First-principles data

1. monoclinic Ba2BiNSr (space group No. 10): r²SCAN+D3(BJ)-ATM computed HOMO-LUMO energy gap ΔE_HL 0.000 eV
2. tetragonal CaMg6O8V (space group No. 123), neutral vanadium-on-magnesium antisite defect (site 2 of 3), supercell of 32 atoms: PBEsol+DMFT maximum PM-phase persistent d-shell moment 2.931 μ_B, largest instantaneous d-shell moment m_inst 3.000 μ_B
3. tetragonal Ag2Ca3Zn (space group No. 123): r²SCAN+SOC (remark: doubtful: it includes the strain energy of another functional's geometry) ΔE_f -0.26 eV atom⁻¹
4. Cu2SnS3 (space group Imm2): r²SCAN+SOC atomic volume 20.0 Å³/atom; vs experimental value: Cu2SnS3 (Cc): volume 20.11 Å³/atom (diffraction)
5. Mg4Pt4Zn3In (space group P-43m): HSE06 computed electronic band gap 0.00 eV
6. tetragonal Cu8Ir (space group No. 139): vdW-DF2 DOS within ~0.4 eV of E_F 0.482 states/eV per atom
7. Ba5InSi2 (space group Fmmm), Cd substituting for In, 1 in 4: HSE06 DOS within ~0.4 eV of E_F 0.634 states/eV per atom
8. monoclinic NbPt2Si6W2 (space group No. 8): optB88-vdW (remark: doubtful: it includes the strain energy of another functional's geometry) ΔE_f -0.17 eV atom⁻¹
9. hexagonal AsC2SbTa4(11-20) slab (space group No. 187), d_slab = 5.0 Å: HSE06 computed electronic band gap 0.00 eV
10. orthorhombic Cu4LiNi7 (space group No. 25): HSE06 computed electronic band gap 0.00 eV
11. Ag2CdSiSSe3 (space group Cm), Sb substituting for Cd, 1 in 4: HSE06 (remark: doubtful: a missing or small moment may come from starting with too little spin, or none) computed width of the largest electronic gap close to E_F 0.940 eV, net μ_spin per cell 0.000 μ_B, largest local magnetic moment (spin contribution) 0.000 μ_B
12. RhInBi (space group F-43m), Ir substituting for Rh, 1 in 8: PBEsol substitution energy E_sub 0.58 eV
13. InS3Si, nanosheet: HSE06 computed electronic band gap 2.91 eV
14. cubic Cu4InSb (space group No. 216), neutral Sb_Cu, 24-atom cell, chemical potentials of the pure elements: HSE06 (remark: doubtful: it includes the strain energy of another functional's geometry) energy of formation 1.32 eV
15. tetragonal Co3Ni2Si10 (space group No. 139), Zn_Si (site 1 of 3), 5% Zn substitution: SOGGA DOS within ~0.4 eV of E_F 0.276 states/eV per atom
16. rhombohedral H6Li4Ru (space group No. 167), neutral Ru_Li (8-fold site), supercell of 44 atoms: r²SCAN+SOC net μ_spin per cell 0.995 μ_B, largest local magnetic moment (spin contribution) 0.698 μ_B, largest absolute orbital contribution to an atom's magnetic moment 0.014 μ_B
17. orthorhombic AuPt5Zn2 (space group No. 55), neutral V_Au, supercell of 32 atoms: HSE06 DOS within ~0.4 eV of E_F 0.572 states/eV per atom
18. monoclinic Ga3InSe4Te2 (space group No. 8), neutral F_i, supercell of 30 atoms: r2SCAN maximum displacement of a host atom from its unrelaxed position 0.475 angstrom
19. hexagonal C40 titanium disilicide(11-20) slab, d_slab = 8.6 Å: r2SCAN DOS within ~0.2 eV of E_F 0.487 states/eV per atom
20. Ti2PdSiGe (space group Pmc21): optB88-vdW (remark: doubtful: it includes the strain energy of another functional's geometry) ΔE_f -0.59 eV atom⁻¹
21. Ag2HgSnTe4 (space group I-42m), Li substituting for Hg, 1 in 4: r2SCAN computed HOMO-LUMO energy gap ΔE_HL 0.000 eV
22. rhombohedral Ir3S8 (space group No. 148): r²SCAN+SOC DOS within ~0.4 eV of E_F 0.228 states/eV per atom
23. MoNb4Ta4, film, in (110) orientation,, ≈14-Å-thick layer with the outermost Nb substituted by Ti, indices in the ordered crystal's lattice basis: HSE06 DOS within ~0.2 eV of E_F 0.779 states/eV per atom, spin polarization P close to the Fermi level 5.82 %, largest local magnetic moment (spin contribution) 1.399 μ_B
24. monoclinic Hf2S8TaZr (space group No. 10), neutral V_S (site 4 of 4), supercell of 24 atoms: rev-vdW-DF2 DOS within ~0.4 eV of E_F 0.267 states/eV per atom
25. tetragonal HfMgPt14 (space group No. 123), neutral Hf_Pt (site 1 of 5), supercell of 32 atoms: r2SCAN DOS within ~0.4 eV of E_F 0.919 states/eV per atom
26. orthorhombic Ge6Ti2V(001) slab (space group No. 21), d_slab = 20.0 Å: WC workfunction 3.98 eV
27. Zr5CoSb3 (space group P63/mcm), Ta substituting for Zr (17-fold site), 1 in 20: PBEsol DOS within ~0.4 eV of E_F 0.687 states/eV per atom
28. orthorhombic Ga2Hf5Ir (space group No. 69), Zr_Hf (6-fold site), 1 of 20 replaced: PBEsol DOS within ~0.4 eV of E_F 1.005 states/eV per atom
29. BeCd2SeTe2 (space group I-4m2), (100) surface, 8.5 Å film: rev-vdW-DF2 (remark: doubtful: it includes the strain energy of another functional's geometry) γ_surf 0.39 J/m2
30. Cs2Ni3S4 (space group Fmmm), neutral S-on-Ni antisite (site 2 of 2), 36-atom cell, from the pure elements: HSE06 energy of formation 2.95 eV
31. BeAs2 (space group C2/c), Sb substituting for As (site 2 of 5), 1 in 16: LDA (remark: doubtful: it includes the strain energy of another functional's geometry) substitution energy E_sub 0.46 eV
32. Ag2Cu2In (space group R-3m): r2SCAN ΔE_f 0.17 eV atom⁻¹